Computed values

Task: estimate the GW (G0W0 from PBE) result for zinc-blende BP (F-43m, No. 216) (+2.4% (110) biaxial strain).
Answer: calculated smallest direct gap 3.793 eV
Measurements on BP (F-43m) find a smallest direct gap of 4.25 eV (film, photo- and electroreflectance).

Q: What does GLLB-SC give for GeSi5N8 (Pm) (+3% biaxial strain in the (010) plane, other dimensions held)?
A: The calculated smallest direct gap is 5.500 eV.